Computed values

| Formula | Symmetry | lab value | Method | Result |
|---|---|---|---|---|
| In2Ga3P3S3 | Pmm2 | - | DFT-HSE06 | calculated E$_{g}$^dir 2.16 eV |
| CsSnF$_{3}$ (cesium tin fluoride) | Cmcm, no. 63 | - | r2SCAN+rVV10 | calculated E$_{g}$^dir 2.89 eV |
| CsPbCl$_{3}$ (cesium lead trichloride) | Pnma, no. 62 | - | DFT-HSE06 | calculated E$_{g}$^dir 4.46 eV |
| CsPbSb | Imm2, no. 44 | - | DFT-HSE06 | calculated E$_{g}$^dir 0.90 eV |
| Ag$_{2}$BaSiO$_{4}$ | I$\bar{4}$2m, no. 121 | - | DFT-HSE06 | calculated E$_{g}$^dir 3.18 eV; density 6.24 g/cm^3; energy above the convex hull of competing phases 82 meV/atom |
| KCuIn$_{2}$Se$_{4}$ | Cc, no. 9 | - | DFT-HSE06 | calculated E$_{g}$^dir 1.67 eV |
| high-temperature cubic barium sulfate | - | - | DFT-r2SCAN | calculated E$_{g}$^dir 5.02 eV |
| CsSnAsSe$_{3}$ | R3m, no. 160 | - | DFT-HSE06 | calculated E$_{g}$^dir 1.59 eV |
| NaLaO$_{2}$ (sodium lanthanum oxide) | R$\bar{3}$m, no. 166 | - | DFT-PBE | calculated E$_{g}$^dir 4.23 eV |
| Ge3SiO8 | Cmmm | - | DFT-HSE06 | calculated E$_{g}$^dir 4.44 eV |
| Ba$_{2}$MnRuO$_{6}$ | R$\bar{3}$m, no. 166 | - | DFT-r2SCAN | calculated E$_{g}$^dir 0.61 eV |
| LiLaSnP$_{2}$ | C2/m, no. 12 | - | DFT-r2SCAN | calculated E$_{g}$^dir 0.62 eV |
| Sn$_{2}$P$_{2}$S$_{6}$ (tin hypothiodiphosphate) | C2/c, no. 15 | - | DFT-HSE06 | calculated E$_{g}$^dir 2.94 eV |
| Ba$_{5}$Re$_{3}$O$_{15}$Cl | P6$_{3}$cm, no. 185 | - | DFT-HSE06 | calculated E$_{g}$^dir 4.14 eV |
| LiAgIn$_{2}$S$_{4}$ | I$\bar{4}$, no. 82 | - | r2SCANh | calculated E$_{g}$^dir 2.40 eV; density 4.15 g/cm^3; energy above the convex hull of competing phases 0 meV/atom |
| Li2SrMgF6 | R3 | - | DFT-HSE06 | calculated E$_{g}$^dir 9.49 eV; density 3.46 g/cm^3 |
| Na3CaCl3 | Pm-3m | - | DFT-HSE06 | calculated E$_{g}$^dir 0.58 eV |
| Tl$_{3}$OBr | P6$_{3}$/mmc, no. 194 | - | DFT-HSE06 | calculated E$_{g}$^dir 1.84 eV |
| Rb$_{2}$CuAuCl$_{6}$ | I4/mmm, no. 139 | - | DFT-HSE06 | calculated E$_{g}$^dir 0.72 eV |
| B1 yttrium mononitride | - | smallest direct gap 1.45 eV (powder, optical absorption edge) | DFT-HSE06 | calculated E$_{g}$^dir 1.56 eV |
| Na$_{3}$MoCl$_{6}$ (sodium hexachloromolybdate(III)) | P$\bar{3}$1c, no. 163 | - | DFT-PBE | calculated E$_{g}$^dir 1.81 eV |
| Cs$_{3}$Al$_{2}$F$_{9}$ | R$\bar{3}$m, no. 166 | - | DFT-HSE06 | calculated E$_{g}$^dir 8.36 eV |
| TlBiGe$_{3}$Te$_{5}$ | R3m, no. 160 | - | DFT-HSE06 | calculated E$_{g}$^dir 0.83 eV |
| ScTeI | Pmmn, no. 59 | - | DFT-HSE06 | calculated E$_{g}$^dir 1.44 eV |
| TcBr$_{3}$ (technetium tribromide) | P$\bar{6}$2m, no. 189 | - | DFT-HSE06 | calculated E$_{g}$^dir 1.44 eV |
| brannerite-type MgV2O6 | C2/m | - | DFT-HSE06 | calculated E$_{g}$^dir 4.07 eV |
| Ba$_{3}$Cr$_{2}$O$_{8}$ (barium chromate(V)) | C2, no. 5 | - | r2SCAN+U+rVV10 | calculated E$_{g}$^dir 0.57 eV |
| CsMnF$_{4}$ | Pbam, no. 55 | - | DFT-HSE06 | calculated E$_{g}$^dir 3.75 eV |
| rock-salt CsF | Fm-3m | density 4.65 g/cm³ | DFT-HSE06 | calculated E$_{g}$^dir 7.53 eV; density 4.51 g/cm^3; energy above the convex hull of competing phases -344 meV/atom |
| TeO3 | P6322 | - | DFT-HSE06 | calculated E$_{g}$^dir 2.19 eV |
| Rb$_{2}$KFeF$_{5}$ | Pccn, no. 56 | - | r2SCAN+U | calculated E$_{g}$^dir 3.19 eV |
| Tl2AgTaS4 | Cm | - | DFT-HSE06 | calculated E$_{g}$^dir 2.52 eV |